Calculated properties

formula & space group & case & theory & remark & result & experiment \\
\hline
Co5Se8 & I-4m2 & neutral Co vacancy (6-fold site), 26-atom cell, Se-rich & PET-OMat-S (machine-learned potential) & - & ΔE_f 0.85 eV & - \\
intermetallic Ca2Au3InGa4 & P-4m2 & Cd-on-Ga substitution (Cd_Ga) (site 1 of 3), dopant: Cd, 25% & HISS & - & density of states within about 0.4 eV of the Fermi energy 0.347 states/eV per atom & - \\
Mg3Y3PdCuGa & P3 & neutral Y interstitial, 27-atom cell, from the pure elements & r²SCAN & - & ΔE_f 3.40 eV & - \\
francium potassium chloride FrKCl2 & R-3m & (11-20) surface plane, 9.3 Å slab & r2SCAN+D3(BJ) & - & ionization potential 5.83 eV & - \\
(100)-oriented intermetallic RhPt8Pd2 surface & C2/m & 6.8 Å slab & r²SCAN & - & average nearest-neighbor distance 2.676 Å; distance between the top and bottom atomic planes of the slab 5.959 Å; shortest nearest-neighbor distance 2.668 Å & - \\
A15 Cr3Rh & Pm-3n & Ca substituting for Cr, 1 in 24 & MACE-MPA-0 (machine-learned potential) & doubtful: the cells may differ in a second way, such as a distortion that only some of them made, so their differences needn't come from the stated change & substitutional energy 2.31 eV & - \\
MgHgZn2S4 & R3m & (11-20) surface, 3.9 Å film & HSE & - & γ_surf 0.30 J m⁻² & - \\
hafnium tin selenide Hf4SnSe10 & C2/m & neutral vacant Se site (Va_Se) (site 3 of 5), relative to the pure elements, supercell of 30 atoms & r2SCAN+D3(BJ) & - & ΔE_f 3.18 eV & - \\
indium gallium sulfide InGaS2 & P63mc & neutral Ga-on-In antisite (Ga_In), relative to the pure elements, supercell of 32 atoms & rev-vdW-DF2 & - & ΔE_f -0.38 eV & - \\
intermetallic Mg3Zn8Al & R3m & Ga-on-Al substitution (Ga_Al), substituted fraction x = 1/4 & GGA-PBEsol & - & substitutional energy -0.06 eV & - \\
BaAl2Se2Te2 & Cccm & - & r2SCAN+D3(BJ) & doubtful: it includes the strain energy of another functional's geometry & formation enthalpy -1.26 eV/atom & - \\
barium nickel gold phosphide BaNiAuP & P4/nmm & (100) surface plane, 3.9 Å slab & GGA-PBEsol & - & calculated band gap 0.23 eV & - \\
(001)-oriented intermetallic Ta2RuPt surface & C2/m & 14.5 Å slab & HISS+SOC & - & density of states within about 0.2 eV of the Fermi energy 0.497 states/eV per atom & - \\
rubidium thallium fluoride Rb4TlF5 & I4 & neutral vacant Tl site (Va_Tl), calculated in a cell of 40 atoms & DSH & - & calculated energy gap between occupied and unoccupied states 4.044 eV; net spin magnetization integrated over the cell 1 μB; maximum atom-resolved spin moment 0.349 μB & - \\
Y3AsS2 & Immm & neutral vacant S site (Va_S), relative to the pure elements, supercell of 30 atoms & PET-MAD-S 1.6 (machine-learned potential) & - & ΔE_f 4.50 eV & - \\
intermetallic Nb2Mn3Al & P63/mmc & - & optB88-vdW & - & density of states within about 0.4 eV of the Fermi energy 1.177 states/eV per atom; spin polarization around the Fermi energy 42.02 %; maximum atom-resolved spin moment 0.854 μB & - \\
platinum palladium telluride PtPdTe4 & - & (110)-oriented film, ca. 12 Å thick, in the ordered crystal's own setting & HSE & doubtful: this k-mesh is coarse for a metal & vacuum work function 4.87 eV & - \\
cesium manganese iodide Cs3MnI5 & I4/mcm & neutral vacant I site (Va_I) (next to 6 Cs), calculated in a cell of 36 atoms & PBEsol+DMFT & - & maximum dynamically screened moment of a d shell in the paramagnetic state 4.868 μB; highest instantaneous on-site magnetic moment of the d electrons 4.882 μB & - \\
europium ruthenium phosphide EuRu2P2 & I4/mmm & - & GGA-PBEsol & - & lattice parameter a 4.024 Å; unit-cell parameter c 9.900 Å & a = 4.029, c = 10.772 Å (X-ray diffraction) \\
(110)-oriented intermetallic CoPd4Al5 surface & P4/mmm & 8.5 Å slab & MACE-MPA-0 (machine-learned potential) & - & γ_surf 1.26 J m⁻² & - \\
beryllium zinc selenide BeZn3Se4 & P-43m & Te-on-Se substitution (Te_Se), substituted fraction x = 1/16 & HSE & - & substitutional energy 0.77 eV & - \\
scandium zirconium silicide ScZrSi & P31m & - & r2SCAN+SOC & - & density of states within about 0.4 eV of the Fermi energy 0.992 states/eV per atom & - \\
Engel's salt (KMgH9C2O10) & - & neutral vacant H site (Va_H) (site 1 of 5), relative to the pure elements, supercell of 46 atoms & PET-OMat-S (machine-learned potential) & - & ΔE_f 2.22 eV & - \\
(110)-oriented intermetallic PdCd surface & P4/mmm & 4.2 Å slab & GGA-PBEsol & - & vacuum work function 4.33 eV & - \\